Simulation summary

When TiHf2Te3H6 [Cm, no. 8] is calculated with r²SCAN, the atomic volume is 13.4 Å^3/atom.

When Ba3Y4O9 [R-3] is calculated with PBE0-1/3, the computed lowest direct band-gap energy E_dir is 6.452 eV. In the lab, Ba3Y4O9 (R3) shows a band gap of 5.59 eV (powder, diffuse reflectance).

When Mo2MnVPt4 [Cmmm] is calculated with BLYP+SOC, the total magnetic moment per atom is 0.29 Bohr magnetons per atom.

When ordered Ta3ZnGa0.5Al1.5 [C2, no. 5] is calculated with GGA-PBEsol, the ΔEf is -0.16 eV per atom.

We ran OFR2 on Pt2RhSc [P4/mmm, no. 123] (+2% [100] uniaxial strain) and found that its atomic volume is 15.3 Å^3/atom.

When In4BSb5 [Imm2, no. 44] (+0.5% biaxial strain parallel to (001)) is calculated with LDA, the mean density of states in a window of roughly ±0.2 eV centred on EF is 0.050 states/eV per atom.

When ordered CuGa0.5Al1.5 [P-4m2, no. 115] is calculated with r²SCAN, the mean density of states in a window of roughly ±0.2 eV centred on EF is 0.264 states/eV per atom, the intraband plasma frequency ωp (isotropic average) is 8.049 eV, the intraband plasma frequency ωp (E ∥ ab) is 8.133 eV, the intraband plasma frequency ωp (E ∥ c) is 7.877 eV, the ⟨ρλ⟩ (orientational average) is 9.475 10⁻¹⁶ Ω m² and the product of resistivity and electron mean free path in the ab plane is 9.297 10⁻¹⁶ Ω m².

When SnGe5P6 [Cm, no. 8] is calculated with rVV10, the mean density of states in a window of roughly ±0.4 eV centred on EF is 0.096 states/eV per atom, the Voigt–Reuss–Hill shear modulus is 25.07 GPa, the Young's modulus (Voigt–Reuss–Hill average) is 62.31 GPa and the Voigt-Reuss-Hill Poisson ratio ν_VRH is 0.243.

When WCrV [I4mm, no. 107] is calculated with SevenNet-l3i5 (machine-learned potential), the bulk modulus B0 is 224 GPa.

When ordered Mg0.5Zn0.5O [P4/mmm, no. 123] ((1+1) SL) is calculated with r²SCAN, the atomic volume is 9.5 Å^3/atom.

When VP [I4_1md, no. 109] is calculated with optPBE-vdW (remark: without LO-TO splitting), the top zone-centre optical mode is 394 cm⁻¹.

We ran GGA-PBEsol on ReW2TaP4 [C2, no. 5] and found that its atomic volume is 14.4 Å^3/atom.